Calculated properties

| Formula | Space group | System | Functional | Theoretical electronic band gap [eV] | expt. |
|---|---|---|---|---|---|
| Rb₂N₂O₃Se₃ | Pm, #6 | - | HSE06@PBE | 2.31 | - |
| Li2GeO3 | Cmc21 | (100) surface, 4.8 Å film | HSE06@PBE | 5.47 | bulk Li2GeO3 (Cmc21): optical gap = 6.0 eV |
| GaAlB₂N₄ | P3m1, #156 | - | optB88-vdW | 3.67 | - |
| trirutile lithium hexafluorotitanate | - | - | DFT (PBEsol) | 4.68 | - |
| Sr2ZrTiO6 | I4/m | - | HSE06 hybrid DFT | 4.11 | - |
| HfSiO₄ (hafnium silicate) | I4₁md, #109 | - | HSEsol | 4.96 | HfSiO4 (amorphous): band gap = 6.0 eV |
| Na₂TaNbO₆ | Fm3̄m, #225 | - | DFT (PBEsol) | 1.94 | - |
| GaAlO₃ | R3c, #161 | - | DFT-LDA | 3.83 | GaAlO3 (alloy, R-3c): band gap = 6.45 eV (film, XPS energy-loss onset) |
| CoCu | P6̄m2, #187 | (112̄0) facet, 7.4 Å thick layer | DFT-LDA | 0.00 | - |
| Au₃In | Pmmn, #59 | (001) facet, 10.2 Å thick layer | DFT-LDA | 0.00 | - |
| Ti (titanium) | - | (112̄0)-oriented film, about 9 Å thick, with niobium in place of the outermost titanium | DFT (PBE) | 0.00 | - |
| beta-gallium nitride | - | (110) facet, 6.4 Å thick layer | HSE06@PBE | 2.62 | bulk GaN (zincblende, F-43m): band gap = 3.23 eV (298 K) |